DFT results

## monoclinic NbO5P
DFT-r2SCAN results
electronic dielectric constant: 3.87
lowest optical phonon frequency: 54 cm^-1
frequency of the highest optical mode at the Γ point (LO–TO splitting included): 1232 cm^-1
Pekar factor 1/ε∞ − 1/ε_0: 0.219

## NaPb2SbTe4 (C2/m, monoclinic)
DFT-r2SCAN results
electronic dielectric constant: 20.66
lowest zone-centre optical mode frequency: 4 cm^-1
frequency of the highest optical mode at the Γ point (LO–TO splitting included): 155 cm^-1
⟨Z*⟩(Sb): 7.58 e
maximum refractive index n over all polarization directions: 4.97

## GaO4P (P21/c, monoclinic)
DFT-r2SCAN results
electronic dielectric constant: 2.59
lowest optical phonon frequency: 85 cm^-1
frequency of the highest optical mode at the Γ point (LO–TO splitting included): 1278 cm^-1
Pekar factor 1/ε∞ − 1/ε_0: 0.236
expt.: GaO4P (P3121): electronic permittivity 2.57 (optical)

## NaBeSi2P (P3m1)
DFT-r2SCAN results
electronic dielectric constant: 9.47
lowest zone-centre optical mode frequency: 72 cm^-1
frequency of the highest optical mode at the Γ point (LO–TO splitting included): 590 cm^-1
Pekar factor 1/ε∞ − 1/ε_0: 0.0351

## elpasolite BiF6NaRb2
DFT-r2SCAN results
electronic dielectric constant: 2.24
lowest zone-centre optical mode frequency: -64 cm^-1
frequency of the highest optical mode at the Γ point (LO–TO splitting included): 481 cm^-1

## LiP2SbSe6 (P-31c, trigonal)
DFT-r2SCAN results
electronic dielectric constant: 7.76
lowest zone-centre optical mode frequency: 15 cm^-1
frequency of the highest optical mode at the Γ point (LO–TO splitting included): 480 cm^-1

## SSb2Se2 (P21/m, monoclinic)
DFT-PBEsol results
electronic dielectric constant: 17.72
lowest zone-centre optical mode frequency: 46 cm^-1
frequency of the highest optical mode at the Γ point (LO–TO splitting included): 310 cm^-1
mean infrared-active phonon frequency: 64 cm^-1

## Hg2PdF4 (Immm)
DFT-r2SCAN results
electronic dielectric constant: 4.01

## LuNaO8Se2 (C2/m, monoclinic)
DFT-HSE06 results
electronic dielectric constant: 2.50
lowest zone-centre optical mode frequency: 66 cm^-1
frequency of the highest optical mode at the Γ point (LO–TO splitting included): 1023 cm^-1

## Ca(SCN)2 (P21/c)
DFT-r2SCAN results
electronic dielectric constant: 3.13
lowest zone-centre optical mode frequency: 38 cm^-1
frequency of the highest optical mode at the Γ point (LO–TO splitting included): 2127 cm^-1

## BBe2F2NaO3 (R-3c, rhombohedral)
DFT-r2SCAN results
electronic dielectric constant: 2.27

## I2Mg9Se8 (P-4m2, tetragonal)
DFT-r2SCAN results
electronic dielectric constant: 4.06

## K3NaF4 (Fmm2)
DFT-r2SCAN results
electronic dielectric constant: 1.91
lowest optical phonon frequency: 90 cm^-1
frequency of the highest optical mode at the Γ point (LO–TO splitting included): 361 cm^-1
sodium vibration frequency with the remaining atoms frozen: 172 cm^-1

## Ba2CaMoO6 (Fm-3m, cubic)
DFT-r2SCAN results
electronic dielectric constant: 4.44
lowest zone-centre optical mode frequency: -77 cm^-1
frequency of the highest optical mode at the Γ point (LO–TO splitting included): 811 cm^-1

## I2O3Pb4 (C222, orthorhombic)
DFT-r2SCAN results
electronic dielectric constant: 6.71

## NaAlO2 (Pbca)
DFT-r2SCAN results
electronic dielectric constant: 2.53
lowest optical phonon frequency: 78 cm^-1
frequency of the highest optical mode at the Γ point (LO–TO splitting included): 923 cm^-1
Pekar factor 1/ε∞ − 1/ε_0: 0.257

## PbSb2Te4 (P-3m1)
DFT-r2SCAN results
electronic dielectric constant: 22.11

## Cu2GeS3 (Cmc21)
DFT-r2SCAN results
electronic dielectric constant: 10.22
lowest zone-centre optical mode frequency: 64 cm^-1
frequency of the highest optical mode at the Γ point (LO–TO splitting included): 418 cm^-1

## Na3O4V (Pmn21, orthorhombic)
DFT-r2SCAN results
electronic dielectric constant: 2.55
lowest zone-centre optical mode frequency: 90 cm^-1
frequency of the highest optical mode at the Γ point (LO–TO splitting included): 904 cm^-1

## Na2O20PSi2Sr2Ti4V (C2, monoclinic)
DFT-r2SCAN results
electronic dielectric constant: 4.09
lowest zone-centre optical mode frequency: 52 cm^-1
frequency of the highest optical mode at the Γ point (LO–TO splitting included): 1072 cm^-1
mean infrared-active phonon frequency: 112 cm^-1

## BiO6ScSr2 (R-3, rhombohedral)
DFT-r2SCAN results
electronic dielectric constant: 4.39
lowest zone-centre optical mode frequency: -33 cm^-1
frequency of the highest optical mode at the Γ point (LO–TO splitting included): 714 cm^-1

## AgCu2Te4V (P-42m, tetragonal)
DFT-r2SCAN results
electronic dielectric constant: 9.88

## B2O8PTa (R3, rhombohedral)
DFT-r2SCAN results
electronic dielectric constant: 2.37

## Pb2PoTe (R-3m, rhombohedral)
DFT-r2SCAN results
electronic dielectric constant: 28.33

## Li2MgO4Ti (C2, monoclinic)
DFT-r2SCAN results
electronic dielectric constant: 4.31
lowest zone-centre optical mode frequency: 15 cm^-1
frequency of the highest optical mode at the Γ point (LO–TO splitting included): 779 cm^-1

## B3FO10Pb6 (Pbcm, orthorhombic)
DFT-r2SCAN results
electronic dielectric constant: 4.21
lowest zone-centre optical mode frequency: 19 cm^-1
frequency of the highest optical mode at the Γ point (LO–TO splitting included): 1373 cm^-1

## MgO2 (P63/mmc, hexagonal)
DFT-HSE06 results
electronic dielectric constant: 2.74
lowest zone-centre optical mode frequency: 106 cm^-1
frequency of the highest optical mode at the Γ point (LO–TO splitting included): 1042 cm^-1

## B3 AlP
DFT-r2SCAN results
electronic dielectric constant: 7.33
lowest zone-centre optical mode frequency: 439 cm^-1
frequency of the highest optical mode at the Γ point (LO–TO splitting included): 500 cm^-1
expt.: electronic permittivity 7.5 (300 K)

## Cl2KTl (P4/mmm, tetragonal)
DFT-r2SCAN results
electronic dielectric constant: 3.30

## Sc3AsO6 (P-3)
DFT-r2SCAN results
electronic dielectric constant: 4.09

## RbPbCl3 (R3c)
DFT-r2SCAN results
electronic dielectric constant: 3.35

## LiCaSb (P63mc)
DFT-r2SCAN results
electronic dielectric constant: 9.36
lowest zone-centre optical mode frequency: 33 cm^-1
frequency of the highest optical mode at the Γ point (LO–TO splitting included): 409 cm^-1
mean infrared-active phonon frequency: 34 cm^-1